DFT results

- tetragonal GaLiGeSe<sub>4</sub> (space group I-4): r2SCAN+rVV10 E<sub>f</sub> -0.7 eV atom⁻¹
- tetragonal GaBe<sub>2</sub>CuTe<sub>4</sub> (space group I-4): r2SCAN+rVV10 E<sub>f</sub> -0.4 eV atom⁻¹
- Dy3GaO6 (space group Cmc21): r2SCAN E<sub>f</sub> -3.5 eV atom⁻¹
- tetragonal LAO (space group I4/mcm): r2SCAN E<sub>f</sub> -3.6 eV atom⁻¹; vs measured: La2Al2O6 (R-3c): formation enthalpy = -3588 kJ/mol, or -3.7185 eV/atom (298 K)
- monoclinic barium bromate (space group C2/c): r2SCAN E<sub>f</sub> -0.7 eV atom⁻¹; vs measured: formation enthalpy = -752.7 kJ/mol, or -0.8668 eV/atom (compiled standard thermochemical table)
- monoclinic Cu<sub>2</sub>SiF<sub>8</sub> (space group C2/m): r2SCAN+U+rVV10 E<sub>f</sub> -2.6 eV atom⁻¹
- monoclinic ordered CdSb<sub>0.5</sub>As<sub>1.5</sub> (space group C2): r2SCAN+rVV10 E<sub>f</sub> -0.1 eV atom⁻¹
- orthorhombic BiCdCs<sub>3</sub>Te (space group Pmc2<sub>1</sub>): r2SCAN E<sub>f</sub> -0.8 eV atom⁻¹
- tetragonal silicon carbide (space group P4<sub>2</sub>/mnm): r2SCAN E<sub>f</sub> -0.2 eV atom⁻¹; vs measured: SiC (F-43m): formation enthalpy = -73.1 kJ/mol (give or take 0.033, at 298 K)
- cubic Th<sub>2</sub>Rh<sub>2</sub>O<sub>7</sub> (space group Fd-3m): HSE06 E<sub>f</sub> -2.4 eV atom⁻¹
- hexagonal BeOs<sub>3</sub>VB<sub>7</sub> (space group P6<sub>3</sub>mc): r2SCAN E<sub>f</sub> -0.3 eV atom⁻¹
- tetragonal MoPrN<sub>3</sub> (space group I4<sub>1</sub>): r2SCAN E<sub>f</sub> -1.0 eV atom⁻¹
- orthorhombic BeSrK<sub>2</sub>I<sub>4</sub>Br<sub>2</sub> (space group Cmc2<sub>1</sub>): r2SCAN E<sub>f</sub> -1.6 eV atom⁻¹
- Ag2TeCl6 (space group P-31m): r2SCAN+rVV10 E<sub>f</sub> -0.7 eV atom⁻¹
- monoclinic HfCu<sub>2</sub>Te<sub>3</sub> (space group C2/m): r2SCAN+rVV10 E<sub>f</sub> -0.5 eV atom⁻¹
- cubic Fe<sub>5</sub>Ta<sub>4</sub>Sb<sub>4</sub> (space group P-43m): r2SCAN E<sub>f</sub> 0.0 eV atom⁻¹
- trigonal Pb<sub>6</sub>Tl<sub>2</sub>LaBa<sub>3</sub> (space group P-3m1): vdW-DF-cx E<sub>f</sub> -0.5 eV atom⁻¹
- MgHf(BO3)2 (space group R-3): r2SCAN E<sub>f</sub> -3.1 eV atom⁻¹
- rhombohedral BiCu<sub>3</sub>La<sub>3</sub>Sb<sub>3</sub> (space group R3m): r2SCAN E<sub>f</sub> -0.8 eV atom⁻¹
- BaLuYTiO6 (space group Pc): r2SCAN E<sub>f</sub> -3.6 eV atom⁻¹
- rutile germania (space group P4<sub>2</sub>/mnm): r2SCAN+rVV10 E<sub>f</sub> -1.9 eV atom⁻¹; vs measured: formation enthalpy = -2.004 eV/atom (298.15 K)
- half-Heusler MgLiP: r2SCAN E<sub>f</sub> -0.9 eV atom⁻¹
- diamond cubic silicon (space group Fd-3m): HSE06 E<sub>f</sub> 0.0 eV atom⁻¹
- rhombohedral Zn<sub>3</sub>Ag (space group R-3m): r2SCAN E<sub>f</sub> 0.0 eV atom⁻¹; vs measured: Zn3Ag (P63/mmc): formation enthalpy = -21.8 kJ/mol (298 K)